Simulation summary

When rhombohedral gallium fluoride (GaF3) in R-3c, no. 167 is calculated with r2SCAN-L, the cell parameter a is 4.967 Å and the c-axis length is 13.158 Å. As measured, it has a = 5, c = 12.97 Å (VF3 type).

When orthorhombic GdPt in Pnma, no. 62 is calculated with LDA, the cell parameter a is 6.958 Å, the cell length b is 4.435 Å and the c-axis length is 5.504 Å. When GdPt (Pnma) is measured, a = 7.164, b = 4.458, c = 5.574 Å (diffraction, on the paper's own axes).

When orthorhombic Ba3Ho2P4S16 in Pbcn, no. 60 is calculated with vdW-DF-cx, the cell parameter a is 18.911 Å, the cell length b is 10.166 Å and the c-axis length is 12.506 Å. Experiment gives Ba3Ho2P4S16 (Pbcn) a = 19.088, b = 10.248, c = 12.565 Å (293 K, diffraction, on the paper's own axes).

When rock-salt MgS in Fm-3m is calculated with revPBE+D3, the cell parameter a is 5.122 Å. Experimentally, it has a = 5.2 Å (cubic, 298 K).

We ran r2SCAN+rVV10 on half-Heusler hafnium nickel tin and found that its cell parameter a is 6.056 Å. In experiments on it, a = 6.084 Å (diffraction).

When trigonal (NH4)6Sb4(SO4)3F12 in P3, no. 143 is calculated with PBE (remark: it relaxed far from the starting structure), the cell parameter a is 17.645 Å and the c-axis length is 7.676 Å. Experiment gives it a = 16.993, c = 7.514 Å (trigonal, single crystal, 153 K, X-ray diffraction).

We ran MS2 on beta-cadmium tellurite and found that its cell parameter a is 7.436 Å, its cell length b is 14.518 Å and its c-axis length is 11.044 Å. As measured, it has a = 7.458, b = 14.522, c = 11.046 Å (293 K, diffraction, on the paper's own axes).

We ran HSEsol on Cu3SbSe4 in I-42m and found that its cell parameter a is 5.612 Å and its c-axis length is 11.198 Å. As measured, it has a = 5.654, c = 11.256 Å (298 K).

When filled skutterudite CeOs4P12 is calculated with B3LYP, the cell parameter a is 8.175 Å. Experiment gives CeOs4P12 (Im-3) a = 8.063 Å (X-ray diffraction).

When CoP in Pnma is calculated with LAK, the cell parameter a is 5.080 Å, the cell length b is 3.273 Å and the c-axis length is 5.613 Å. Measurements on it find a = 5.08, b = 3.28, c = 5.59 Å (powder X-ray diffraction, on the paper's own axes).

When 2H-SnS2 in P-3m1 is calculated with r2SCAN, the cell parameter a is 3.675 Å and the c-axis length is 6.257 Å. Measurements on SnS2 (P-3m1) find a = 3.646, c = 5.88 Å (CdI2 type).

When spinel mercury chromium sulfide is calculated with MS2, the cell parameter a is 10.288 Å. Experimentally, it has a = 10.237 Å (spinel).

When tetragonal dimolybdenum nitride is calculated with revTPSS, the cell parameter a is 4.232 Å and the c-axis length is 7.965 Å. Experiment gives Mo2N (I41/amd) a = 4.21, c = 8.06 Å (tetragonal).

We ran r2SCANh on monoclinic Tl2Hg3S4 in C2/c, no. 15 and found that its cell parameter a is 11.793 Å, its cell length b is 6.721 Å, its c-axis length is 13.352 Å and its β angle is 113.89 deg.

We ran SCAN on minium (red lead) and found that its cell parameter a is 8.852 Å and its c-axis length is 6.645 Å. As measured, it has a = 8.815, c = 6.565 Å (minium).

We ran AM05 on monoclinic dithallium tritelluride (Tl2Te3) in Cc, no. 9 and found that its cell parameter a is 11.867 Å, its cell length b is 6.695 Å, its c-axis length is 10.187 Å and its β angle is 121.57 deg.